Computed values

| crystal | space group | case | functional | remark | result | observed |
|---|---|---|---|---|---|---|
| Ti2Co2SiGe | P21/m | at 8 GPa | GGA-PBEsol | - | atomic volume 12.5 Å^3/atom | - |
| NiMoSb2 | P63/mmc | - | optB86b-vdW | doubtful: it includes the strain energy of another functional's geometry | E<sub>form</sub> 0.00 eV/atom | - |
| SSb<sub>2</sub>Se<sub>2</sub> | No. 164 | - | HSE03 | - | calculated minimum vertical band gap 0.230 eV | SSb2Se2 (alloy, Pnma): band gap 1.25 eV (nanostructure, optical absorption) |
| Kr | No. 225 | 3 GPa | HSE06+D3 | - | atomic volume 35.4 Å^3/atom | - |